DFT results

When D019 AlZr3 is calculated with AM05, the mean atomic volume is 20.5 A^3/atom. Experimentally, AlZr3 (Pm-3m) has a volume of 21.18 Å³/atom (diffraction).
We ran MACE-MPA-0+D3(BJ) (machine-learned potential) on Ge substituting for Al (site 3 of 4) in kyanite (Al2SiO5) [P-1] (1 in 8) and found that its substitutional energy is 4.85 eV.